DFT results

MoSi2-type Ti₂Pd; MS2; D(E) averaged from about 0.2 eV below to about 0.2 eV above E_F: 0.616 states/eV per atom; avg. Fermi velocity v_F: 4.343 10⁵ m/s
orthorhombic Ti₂N₂O in Cmc2₁, no. 36; DFT (PBE); average electron effective mass: 0.93 m_0
orthorhombic TiSiO₄ in Cmmm, no. 65; DFT (PBE); average electron effective mass: 0.85 m_0
L12 Fe3Pd in Pm-3m; DFT (PBEsol); mean atomic volume: 12.3 A^3/atom [experiment: volume = 13.91 Å³/atom (diffraction)]
monoclinic YGaAl₂N₄ in C2/m, no. 12, under uniaxial strain of +1% in the [100] direction; r2SCAN meta-GGA; energy difference ΔE with respect to the unstrained lattice: 1.283 meV atom⁻¹; σ_uniaxial (tensile > 0): 4.112 GPa
monoclinic WTi₂SiO₈ in Pm, no. 6; DFT (PBEsol); mean atomic volume: 9.9 A^3/atom
tetragonal CsNaPb₂I₆ in P4/mmm, no. 123; DFT (PBE); directionally averaged hole effective mass (harmonic mean): 0.122 m_0
rhombohedral SnHgSeTe in R3m, no. 160; DFT-LDA; single-crystal elastic constant C13: 50.55 GPa; single-crystal elastic constant C33: 77.95 GPa; single-crystal elastic constant C44: 19.51 GPa; polycrystalline Poisson's ratio ν (Hill average): 0.363; longitudinal sound speed in the polycrystalline material: 3.188 km s⁻¹; polycrystalline transverse sound velocity: 1.478 km s⁻¹